Computed values

| formula | space group | method | result | expt. |
|---|---|---|---|---|
| silicon-III | - | EDIP (force field) | volume per atom 18.7 Å³ per atom | volume = 18.26 Å³/atom (diffraction) |
| CdMoCl6 | R-3m | rev-vdW-DF2 | total magnetic moment per atom 0.25 μ_B/atom | - |